| Compound | Symmetry | System | lab value | Functional | Remark | Result |
|---|---|---|---|---|---|---|
| Mg3S2Se | R3 | - | - | r2SCAN meta-GGA | - | cell volume per atom 23.7 Å3/atom |
| rocksalt LiBr | - | - | - | TPSS | doubtful | hole effective mass mh* harmonically averaged over directions 0.865 m₀ |
| HfGeSi4N8 | R3m | under biaxial strain of -1% in the (10-10) plane | - | PET-OMAD-S (machine-learned potential) | - | cell volume per atom 9.3 Å3/atom |
| Bi4Te2Se | R-3m | +1.6% strain applied along the [1-100] axis | - | GFN1-xTB (tight binding) | - | E(ε) − E(0) 0.628 meV/atom; applied uniaxial stress (σ > 0 for tension) 0.499 GPa |
| NbMoN2 | P3m1 | at a pressure of 4 GPa | - | DFT (PBEsol) | - | relative volume change -1.657 % |
| Sn2Si5Ge7 | Imm2 | Imm2-ordered, unlike-pair fraction 29% | - | PET-OMAD-S (machine-learned potential) | - | compression modulus 67 GPa |
| γ'-MoC | P63/mmc | - | - | MACE-MPA-0 (machine-learned potential) | - | cell volume per atom 10.3 Å3/atom |
| ordered Hg0.5Cd0.5S0.5Se0.5 | R3m | - | - | DFT (PBEsol) | - | cell volume per atom 26.9 Å3/atom |
| ordered PbZr0.5Ti0.5O3 | P4/mmm | - | - | revTPSS | doubtful: it includes the strain energy of another functional's geometry | E_form -2.39 eV atom⁻¹ |
| wurtzite MgTe | P63mc | +2% biaxial strain in the (11-20) plane | unstrained MgTe (P63mc): volume 33.00 Å³/atom (diffraction) | DFT (PBEsol) | - | cell volume per atom 34.1 Å3/atom |
| Mg2ZnO3 | I4/mmm | under biaxial strain of +0.8% in the (001) plane | - | rigid-ion Morse (force field) | - | E(ε) − E(0) 1.187 meV/atom; average in-plane stress (σxx + σyy)/2 (tensile > 0) 2.486 GPa |
| Li3Co2NiO6 | C2/m | -1.6% biaxial strain in the (001) plane | - | DFT (PBEsol) | doubtful | density of states N(E) averaged over approximately EF ± 0.4 eV 0.427 states/eV per atom |